1. HfFe2 (Fd-3m), tetrahedral magnetic structure: HSEsol highest spin magnetic moment among all atomic sites 2.575 Bohr magnetons
2. La2FeCoO6 (R-3), -2.25% uniaxial strain along [0001]: DFT-HSE06 highest spin magnetic moment among all atomic sites 4.125 Bohr magnetons
3. Rb2MnCl6 (Fm-3m), ++−− spin pattern: DFT-PBEsol highest spin magnetic moment among all atomic sites 2.839 Bohr magnetons, energy difference ΔE with respect to the FM-initialised solution -5.156 meV per Mn atom
4. double perovskite Ba2ErNbO6: MVS highest spin magnetic moment among all atomic sites 3.619 Bohr magnetons
5. MnGeO2 (Cmc21), -1% biaxial strain in the (010) plane: rev-vdW-DF2 highest spin magnetic moment among all atomic sites 4.100 Bohr magnetons, strain energy 1.182 meV/atom, half-trace of the in-plane stress tensor (compression negative) -1.211 GPa
6. CuMnO2 (P-1), +1% uniaxial strain along [100]: DFT-PBEsol highest spin magnetic moment among all atomic sites 3.481 Bohr magnetons, strain energy 0.568 meV/atom, σ (uniaxial, tension positive) 1.823 GPa [expt.: unstrained CuMnO2 (triclinic low-temperature crednerite (C-1 setting), P-1): ordered moment = 3.03 μB (for Mn, 4 K, neutron powder diffraction)]
7. AgP2VS6 (P2/c): M06-SX highest spin magnetic moment among all atomic sites 1.975 Bohr magnetons
8. SnMoO4 (I4_1md): DFT-HSE06 highest spin magnetic moment among all atomic sites 1.773 Bohr magnetons
9. CrO (P4_2/mmc), (001)-plane biaxial strain: -1.6%: SCAN0 highest spin magnetic moment among all atomic sites 3.490 Bohr magnetons
10. Pb2MnWO6 (C2/m), moments aligned ↑↑↓: BEEF-vdW highest spin magnetic moment among all atomic sites 4.411 Bohr magnetons, energy difference ΔE with respect to the FM-initialised solution -18.72 meV per Mn atom
11. BaSrCrNbO6 (F-43m), ferromagnetic: DD-RSH-CAM highest spin magnetic moment among all atomic sites 2.901 Bohr magnetons
12. KGdTe2 (R-3m): DFT-HSE06 highest spin magnetic moment among all atomic sites 6.884 Bohr magnetons